crystal; space group; system; functional; remark; result; experimental value
wurtzite HgTe; P63mc; fixed CdTe cell; PBEsol; doubtful; "shear modulus (Hill average) 12.34 GPa; Young's modulus (Hill average) 33.91 GPa; elastic constant C11 61.83 GPa; elastic constant C12 40.68 GPa; elastic constant C13 30.60 GPa; elastic constant C33 75.63 GPa"; unstrained HgTe (F-43m): shear modulus 14.7 GPa, Young's modulus 39.4 GPa (290 K, Hill average from single-crystal stiffnesses)
BaPbSn2O6; P4/mmm; -; SevenNet-0 (machine-learned potential); -; "shear modulus (Hill average) 78.02 GPa; Young's modulus (Hill average) 198.1 GPa; elastic constant C11 257.1 GPa; elastic constant C12 88.59 GPa; elastic constant C13 84.27 GPa; elastic constant C33 259.1 GPa"; -
ordered Sn0.75Si0.25O2; R-3; -; LDA; -; "shear modulus (Hill average) 127.0 GPa; Young's modulus (Hill average) 326.6 GPa; elastic constant C11 450.7 GPa; elastic constant C12 188.0 GPa; elastic constant C13 130.4 GPa"; -
CuAl4; R-3m; -; MACE-MPA-0 (machine-learned potential); -; "shear modulus (Hill average) 27.80 GPa; Young's modulus (Hill average) 75.28 GPa; elastic constant C11 120.5 GPa; elastic constant C12 67.48 GPa; elastic constant C13 70.05 GPa; elastic constant C33 117.4 GPa"; -
Cd4Zn4STe7; Cm; -; Stillinger-Weber (force field); -; "shear modulus (Hill average) 22.78 GPa; Young's modulus (Hill average) 59.90 GPa"; -
BaFe2PbO6; P4/mmm; -; MACE-MPA-0 (machine-learned potential); -; "shear modulus (Hill average) 62.77 GPa; Young's modulus (Hill average) 165.6 GPa; elastic constant C11 204.4 GPa; elastic constant C12 121.2 GPa; elastic constant C13 123.0 GPa; elastic constant C33 233.1 GPa"; -
ordered W0.5Mo0.5N; Pmm2; -; PET-OMAD-S (machine-learned potential); -; "shear modulus (Hill average) 115.5 GPa; Young's modulus (Hill average) 311.6 GPa; Poisson's ratio (Hill average) 0.348; longitudinal speed of sound in a polycrystal 6.229 km/s; transverse speed of sound in a polycrystal 3.007 km/s; elastic Debye temperature 467.1 K"; -
ordered Mg0.5Cd0.5Se; R3m; -; PBEsol+D3; -; "shear modulus (Hill average) 13.56 GPa; Young's modulus (Hill average) 37.50 GPa; elastic constant C11 77.52 GPa; elastic constant C12 45.18 GPa; elastic constant C13 39.47 GPa"; -
ScGaP2; R-3m; -; PET-MAD-S 1.6 (machine-learned potential); -; "shear modulus (Hill average) 26.81 GPa; Young's modulus (Hill average) 73.90 GPa; elastic constant C11 159.0 GPa; elastic constant C12 72.86 GPa; elastic constant C13 67.07 GPa; elastic constant C33 180.9 GPa"; -
Ba2TiNbO6; P4/mmm; -; MACE-MPA-0 (machine-learned potential); -; "shear modulus (Hill average) 87.56 GPa; Young's modulus (Hill average) 221.7 GPa; elastic constant C11 285.7 GPa; elastic constant C12 96.84 GPa; elastic constant C13 98.69 GPa; elastic constant C33 263.1 GPa"; -
CrMoRu6; Pmm2; -; PET-OMat-S (machine-learned potential); -; "shear modulus (Hill average) 137.6 GPa; Young's modulus (Hill average) 353.5 GPa; Poisson's ratio (Hill average) 0.284; longitudinal speed of sound in a polycrystal 6.338 km/s; transverse speed of sound in a polycrystal 3.480 km/s; elastic Debye temperature 481.8 K"; -
HfSnC2; P3m1; -; PET-OMat-S (machine-learned potential); -; "shear modulus (Hill average) 57.60 GPa; Young's modulus (Hill average) 151.5 GPa; elastic constant C11 223.3 GPa; elastic constant C12 99.66 GPa; elastic constant C13 92.16 GPa; elastic constant C33 216.6 GPa"; -
ordered Ta0.25Nb0.75O2; Pmmm; -; MACE-MPA-0 (machine-learned potential); -; "shear modulus (Hill average) 71.90 GPa; Young's modulus (Hill average) 195.2 GPa; Poisson's ratio (Hill average) 0.358; longitudinal speed of sound in a polycrystal 6.974 km/s; transverse speed of sound in a polycrystal 3.283 km/s; elastic Debye temperature 478.0 K"; -
cubic perovskite SrNbO3; -; -; MACE-MPA-0 (machine-learned potential); -; "shear modulus (Hill average) 75.71 GPa; Young's modulus (Hill average) 198.1 GPa; elastic constant C11 337.6 GPa; elastic constant C12 89.80 GPa; elastic constant C44 53.83 GPa; Poisson's ratio (Hill average) 0.308"; -
InGaAlP3; P3m1; fixed InGaAlAs3 cell; PBEsol; -; "shear modulus (Hill average) 38.44 GPa; Young's modulus (Hill average) 89.80 GPa; elastic constant C11 99.75 GPa; elastic constant C12 19.66 GPa; elastic constant C13 13.89 GPa"; -
Ag2GaAlO4; P-3m1; -; SevenNet-l3i5 (machine-learned potential); -; "shear modulus (Hill average) 48.34 GPa; Young's modulus (Hill average) 130.6 GPa; elastic constant C11 237.0 GPa; elastic constant C12 81.67 GPa; elastic constant C13 74.02 GPa; elastic constant C33 407.4 GPa"; -
Pd2InSb; Pmma; -; MACE-MPA-0 (machine-learned potential); -; "shear modulus (Hill average) 23.01 GPa; Young's modulus (Hill average) 63.20 GPa"; -
Rb2K2Se3S3; Cm; -; PET-MAD-S 1.6 (machine-learned potential); -; "shear modulus (Hill average) 8.67 GPa; Young's modulus (Hill average) 22.08 GPa; Poisson's ratio (Hill average) 0.273; longitudinal speed of sound in a polycrystal 2.991 km/s; transverse speed of sound in a polycrystal 1.671 km/s; elastic Debye temperature 176.1 K"; -
LaPt2Zn; P63/mmc; -; MACE-MPA-0 (machine-learned potential); -; "shear modulus (Hill average) 39.89 GPa; Young's modulus (Hill average) 108.1 GPa; elastic constant C11 199.6 GPa; elastic constant C12 100.4 GPa; elastic constant C13 86.21 GPa; elastic constant C33 182.0 GPa"; -
Au3Ag3Sn2; Pmm2; -; MACE-MPA-0 (machine-learned potential); -; "shear modulus (Hill average) 12.84 GPa; Young's modulus (Hill average) 36.46 GPa"; -
NbRhCo2; P4/mmm; -; PET-OMat-S (machine-learned potential); -; "shear modulus (Hill average) 125.0 GPa; Young's modulus (Hill average) 315.7 GPa; elastic constant C11 339.8 GPa; elastic constant C12 180.6 GPa; elastic constant C13 159.3 GPa; elastic constant C33 323.7 GPa"; -
Ga3LuO6; Cm; -; MACE-MPA-0 (machine-learned potential); -; "shear modulus (Hill average) 56.32 GPa; Young's modulus (Hill average) 148.1 GPa"; -
La3TiO6; P-62m; -; SevenNet-l3i5 (machine-learned potential); -; "shear modulus (Hill average) 16.87 GPa; Young's modulus (Hill average) 47.48 GPa; elastic constant C11 107.9 GPa; elastic constant C12 71.18 GPa; elastic constant C13 62.67 GPa; elastic constant C33 165.2 GPa"; -
wurtzite CdO; -; -; PBE; doubtful; "shear modulus (Hill average) 18.52 GPa; Young's modulus (Hill average) 52.11 GPa; elastic constant C11 125.2 GPa; elastic constant C12 89.03 GPa; elastic constant C13 77.82 GPa; elastic constant C33 106.1 GPa"; -
AlN; Fm-3m; -; WC; -; "shear modulus (Hill average) 234.6 GPa; Young's modulus (Hill average) 540.7 GPa; elastic constant C11 457.2 GPa; elastic constant C12 160.5 GPa; elastic constant C44 318.9 GPa"; AlN (P63mc): shear modulus 127 GPa (ceramic), Young's modulus 310 GPa (ceramic, 99.8% purity)
Sr2RuSnO6; P4/mmm; -; MACE-MPA-0 (machine-learned potential); -; "shear modulus (Hill average) 72.84 GPa; Young's modulus (Hill average) 188.5 GPa; elastic constant C11 257.4 GPa; elastic constant C12 103.2 GPa; elastic constant C13 97.54 GPa; elastic constant C33 260.2 GPa"; -
ZnSnCl6; R-3; -; MACE-MPA-0 (machine-learned potential); -; "shear modulus (Hill average) 12.72 GPa; Young's modulus (Hill average) 31.19 GPa; elastic constant C11 29.88 GPa; elastic constant C12 4.65 GPa; elastic constant C13 14.91 GPa; elastic constant C33 58.20 GPa"; -
wurtzite Si0.5Ge0.5; -; -; PET-OMAD-S (machine-learned potential); -; "shear modulus (Hill average) 47.14 GPa; Young's modulus (Hill average) 117.5 GPa; energy relative to the Cm structure 0.35 meV/atom"; -
Sn6GePb9; R3m; -; PET-MAD-S 1.6 (machine-learned potential); -; "shear modulus (Hill average) 14.16 GPa; Young's modulus (Hill average) 37.59 GPa; elastic constant C11 58.88 GPa; elastic constant C12 27.52 GPa; elastic constant C13 23.17 GPa; elastic constant C33 61.42 GPa"; -
W2TeO9; P-3m1; -; MACE-MPA-0 (machine-learned potential); -; "shear modulus (Hill average) 113.7 GPa; Young's modulus (Hill average) 282.7 GPa; elastic constant C11 326.2 GPa; elastic constant C12 82.76 GPa; elastic constant C13 139.7 GPa; elastic constant C33 273.8 GPa"; -
Ga3PAs2; P3m1; -; PET-OMAD-S (machine-learned potential); -; "shear modulus (Hill average) 38.75 GPa; Young's modulus (Hill average) 97.75 GPa; elastic constant C11 128.4 GPa; elastic constant C12 42.79 GPa; elastic constant C13 33.89 GPa; elastic constant C33 136.7 GPa"; -
Sn3N4; I-43d; -; MACE-MPA-0 (machine-learned potential); -; "shear modulus (Hill average) 39.65 GPa; Young's modulus (Hill average) 106.3 GPa; elastic constant C11 136.1 GPa; elastic constant C12 98.96 GPa; elastic constant C44 65.49 GPa"; Sn3N4 (γ, spinel, Fd-3m): shear modulus 64 GPa (nanoindentation)